Task: estimate the CHGNet 0.3.0 (machine-learned potential) result for N2 Ta1 Ti1 (P4/mmm) ((001) biaxial strain, ε = +0.8%).
Answer: energy relative to the unstrained cell 1.081 meV/atom and mean in-plane stress, positive in tension 1.889 GPa

Q: What does SevenNet-l3i5 (machine-learned potential) give for FeIrMn2 (Fm-3m) (+0.5% uniaxial strain along [001])?
A: The volume is 12.8 Å³/atom.

Q: What does r2SCAN meta-GGA give for In3 N8 Sc4 Y1 (Pm) ((001) biaxial strain, ε = -1.6%)?
A: The longest distance from In to its first shell of neighbours is 2.355 Å and the strain normal to the (001) plane is 0.810 %.

Task: estimate the PBE+D3(BJ) result for 3R-MoSe₂ ((0001) biaxial strain, ε = -0.75%).
Answer: lattice constant a 3.259 Å, lattice constant c 19.07 Å, density 7.210 g/cm³, mean distance to the nearest neighbour 2.523 Å, shortest distance from Se to its first shell of neighbours 2.523 Å and longest distance from Se to its first shell of neighbours 2.524 Å
Experiment gives unstrained MoSe2 (3-layer polytype, R3m) a = 3.292, c = 19.392 Å (powder). Experiment gives unstrained MoSe2 (P63/mmc) a density of 6.9 g/cm³.